DFT results

Th2ScP2ON (space group R3m) by r²SCAN => bulk modulus 126 GPa
Ag5HgIn2 (space group Amm2) by r2SCAN+rVV10 => bulk modulus 92 GPa
Ni3Pd3Si2B (space group P-62m) by r²SCAN => bulk modulus 221 GPa
OsInO4 (space group I4_1md) by r²SCAN => bulk modulus 213 GPa
MoHfCl8 (space group P2) by r2SCAN+U+rVV10 => bulk modulus 14 GPa
MnFe2CoPt4 (space group P4/mmm) by r²SCAN => bulk modulus 208 GPa
MoCu2O5 (space group C2/m) by r²SCAN => bulk modulus 64 GPa
Cs2ZnSn (space group Cmcm) by r²SCAN => bulk modulus 12 GPa
Co2Ni2Ca3NaN4 (space group Cmm2) by PBEsol => bulk modulus 105 GPa
FeOCl-type ZrNBr by r2SCAN+rVV10 => bulk modulus 43 GPa
Ca4SrBa3Si4 (space group Pm) by r²SCAN => bulk modulus 34 GPa
NiTaP (space group P-62m) by r²SCAN => bulk modulus 235 GPa
Be2B6O11 (space group P-1) by r²SCAN => bulk modulus 259 GPa
Sr2MnO4 (space group I4/mmm) by r2SCAN+U => bulk modulus 138 GPa; vs experimental value: bulk modulus 129 GPa (layered perovskite, quoted from earlier high-pressure experiment)
AlZnCo4MoHf (space group P4/mmm) by r²SCAN => bulk modulus 180 GPa
TcSrO3 (space group C2/m) by r²SCAN => bulk modulus 96 GPa